Calculations on monoclinic ordered In3P0.5Sb1.5Bi (No. 8) with PET-OMat-S (machine-learned potential) yield a mean atomic volume of 35.9 Å³ per atom. Calculations on orthorhombic NbIr2Ru intermetallic (No. 63) (on the lattice of NbIr2Co) with GGA-PBEsol yield a N(E) within ~0.2 eV of EF of 0.646 states/eV per atom. With HSE06+D3(BJ), we obtain for C24H16F4I2N2 (P-1) (+2.4% uniaxial strain along [010]) a computed minimum direct band gap of 4.226 eV and a reciprocal of the direction-averaged inverse hole effective mass of 3.012 m_e. Calculations on orthorhombic vanadium chromium indium boride VCr2InB4 (No. 47) with GGA-PBEsol yield an incompressibility of 220 GPa. With r²SCAN+D3(BJ), we obtain for ZrPoTe (P63mc) an enthalpy of formation of -0.91 eV atom⁻¹. With SevenNet-l3i5 (machine-learned potential), we obtain for orthorhombic copper nickel aluminum boride Cu2NiAl2B2 (No. 65) a softest optical mode frequency at q = 0 (negative if unstable) of 95.82 cm⁻¹. With r²SCAN+rVV10, we obtain for tetragonal TiIr intermetallic (No. 123) a mean atomic volume of 14.8 Å³ per atom. Experiment gives it a volume of 14.74 Å³/atom (diffraction). Calculations on orthorhombic CN2OSe2 (No. 19) (at 2 GPa) with PET-OMat-S+D3(BJ) (machine-learned potential) yield a mean atomic volume of 15.8 Å³ per atom.